DFT results

crystal	space group	case	measured	theory	average volume per atom [Å³/atom]
orthorhombic InGaPAs	Pmm2, no. 25	-	-	PET-OMat-S+D3(BJ) (machine-learned potential)	24.2
orthorhombic BaSr3ZnCd	Amm2, no. 38	-	-	r2SCAN+SOC	40.6
CaCdZn2Te4	R3m	-	-	DFT-PBEsol	32.7
tetragonal Ga4SbAsBi2	I-4, no. 82	-	-	DFT (r2SCAN)	28.7
orthorhombic Y3GaO6	Cmc2_1, no. 36	at 4 GPa	-	DFT (r2SCAN)	12.9
LaAu4Ag2	I4/mmm	-	-	DFT (LDA)	19.0
Cd2Hg3STe4	R3m	-	-	optPBE-vdW	34.9
Ag2ZnSnTe4	I-4	+1.5% biaxial strain in the (001) plane	-	r2SCAN+SOC	32.5
chalcopyrite MgGeSb2	-	-	-	AM05	31.5
hexagonal Ni3In2Bi	P6/mmm, no. 191	-	-	r2SCAN+rVV10	17.4
full-Heusler TaFe2Al	Fm-3m, no. 225	+2.4% biaxial strain in the (110) plane	-	DFT (r2SCAN)	13.0
monoclinic In8SnPb	C2/m, no. 12	-	-	DFT (r2SCAN)	27.0
monoclinic In2AlAs3	Cm, no. 8	-	-	DFT-PBEsol	21.8
rhombohedral Mg4HgS2Se3	R3m, no. 160	-	-	DFT-PBEsol	25.2
rhombohedral Sc2ZnGeO6	R3, no. 146	-	-	r2SCAN+D3(BJ)-ATM	10.7
Mg3CdGe8	R-3m	-	-	HISS	21.2
TaW2MoSi8	Pmmm	-	-	hybrid DFT (HSE06)	13.6
2H-niobium(IV) selenide	-	-	volume 21.44 Å³/atom (diffraction)	r2SCAN+D3(BJ)	22.3
orthorhombic nitrate of soda	Pmmn, no. 59	-	NaNO3 (R-3c): volume 12.50 Å³/atom (diffraction)	DFT-PBEsol	11.8
rhombohedral palladium	R-3m, no. 166	-	Pd (Fm-3m): volume 14.71 Å³/atom (diffraction)	GFN1-xTB (tight binding)	15.9
wurtzite-stannite Ag2ZnSiS4	-	-	-	PET-OMat-S (machine-learned potential)	21.3
HfZrPt2S8	C2/m	-	-	HSE06+D3(BJ)	19.3
trigonal Ga2AlSb3	P3m1, no. 156	-	-	DFT (LDA)	27.9
B3 beryllium sulphide	-	-1% uniaxial strain along [110]	-	PET-OMat-S+D3(BJ) (machine-learned potential)	13.9